| compound | space group | theory | cell volume per atom [A^3/atom] | experiment |
|---|---|---|---|---|
| K2LiIrCl6 | No. 164 | r2SCAN+rVV10 | 23.8 | - |
| Zr2VAl3 | No. 166 | r2SCAN meta-GGA | 17.9 | - |
| Fr2NaGa3F12 | R-3m | r2SCAN meta-GGA | 15.9 | - |
| Mg5NiAg4 | P4/mmm | r2SCAN meta-GGA | 17.2 | - |
| BaPdPtGa5 | Imm2 | r2SCAN meta-GGA | 19.8 | - |
| Mg17CuAl11 | No. 8 | r2SCAN meta-GGA | 19.4 | - |
| La3Nb2N5Se2 | No. 139 | r2SCAN meta-GGA | 17.0 | - |
| Cs2PbTa6Cl18 | No. 148 | r2SCAN meta-GGA | 25.9 | volume 24.98 Å³/atom (diffraction) |
| BaLu2CoO5 | Pnma | r2SCAN+U | 13.2 | - |
| La3Ga4Cl | No. 140 | r2SCAN meta-GGA | 24.0 | volume 23.85 Å³/atom (293 K, diffraction) |
| Ti5Sb3N | P63/mcm | r2SCAN meta-GGA | 16.7 | - |
| C10H9CuN3O6PV | No. 2 | r2SCAN+rVV10 | 10.0 | - |
| ScHfTi | No. 63 | r2SCAN meta-GGA | 21.2 | - |
| Rb2K3TeO6 | No. 12 | r2SCAN meta-GGA | 18.8 | - |
| Y3PdTe2 | No. 12 | r2SCAN+rVV10 | 27.7 | - |
| NaFeF4 | No. 14 | r2SCAN+U | 12.8 | volume 12.99 Å³/atom (diffraction) |